Computed values

Heusler Ni2FeSi (Fm-3m)
functional: r2SCAN
remark: without LO-TO splitting
highest phonon wavenumber at q = 0 (without LO–TO splitting): 294 cm^-1

Pt3IrSi4 (Pm), +3% biaxial strain in the (001) plane, other dimensions held
functional: PBE
electronic density of states near the Fermi level (within about 0.2 eV): 0.269 states/eV per atom
strain energy per atom: 32.52 meV/atom
average in-plane stress (σ_xx + σ_yy)/2 (tensile > 0): 10.62 GPa

Mo2Se3Te (No. 156), -2% biaxial strain in the (0001) plane
functional: PET-OMAD-S+D3(BJ) (machine-learned potential)
remark: without LO-TO splitting
highest phonon wavenumber at q = 0 (without LO–TO splitting): 357 cm^-1

PbCdS2 (No. 156), at 3 GPa
functional: r2SCAN
average electron effective mass: 0.40 mₑ

NbSe2, two-dimensional structure, +1% uniaxial strain along a shortest lattice vector
functional: PBE
average nearest-neighbour interatomic distance: 2.612 Å
thickness between the outermost atoms: 3.349 Å
shortest Nb–neighbor distance in the first coordination shell: 2.612 Å
longest center-to-vertex distance in the Nb coordination polyhedron: 2.621 Å
transverse in-plane strain ε_trans: -0.364 %

ScTaAl2As2 (No. 22)
functional: PBE+SOC
remark: doubtful: it includes the strain energy of another functional's geometry
formation energy per atom: -0.40 eV/atom

Na7CrP4 (No. 31)
functional: PBE
net magnetization: 0.08 μB per atom

HfSSe, two-dimensional structure
functional: PBE
thickness between the outermost atoms: 3.013 Å
length of lattice vector a: 3.706 Å
Hf-site bond length averaged over the 6 nearest neighbours: 2.618 Å

m-HfO2, -0.5% biaxial strain in the (010) plane
functional: HSE06@PBE
theoretical lowest direct bandgap: 5.972 eV
lab value: unstrained HfO2 (monoclinic, P21/c): smallest direct gap 5.61 eV (powder, 300 K, diffuse reflectance)

Na2WO4 (Fd-3m), -3% uniaxial strain along [111]
functional: r2SCAN
orientationally averaged effective hole mass (harmonic average): 4.366 mₑ
strain energy per atom: 3.023 meV/atom
σ (uniaxial, tension positive): -2.389 GPa

Bi2ScAlO6 (P4/mmm), at 4 GPa
functional: r2SCAN
relative change in volume ΔV/V_0: -2.072 %

PbS2 (No. 140), -0.5% biaxial strain in the (100) plane
functional: PBE
strain energy per atom: 0.213 meV/atom
average in-plane stress (σ_xx + σ_yy)/2 (tensile > 0): -0.279 GPa

Pd3Ni3Mn2N2 (No. 99), -1.6% uniaxial strain along [001]
functional: PBE
length of lattice vector a: 4.026 Å
unit-cell edge length c: 7.784 Å
density ρ: 8.335 g/cc
average nearest-neighbour interatomic distance: 2.095 Å
shortest N–neighbor distance in the first coordination shell: 1.809 Å
longest center-to-vertex distance in the N coordination polyhedron: 2.091 Å

Mn3Co (No. 123)
functional: vdW-DF-C09
remark: doubtful
net magnetization: 1.40 μB per atom

WPI (P-6m2)
functional: PET-OMat-S (machine-learned potential)
remark: doubtful: it includes the strain energy of another functional's geometry
formation energy per atom: 0.43 eV/atom

CoCl3 (No. 153), on the lattice of CrCl3
functional: PBE0
theoretical E_g: 3.92 eV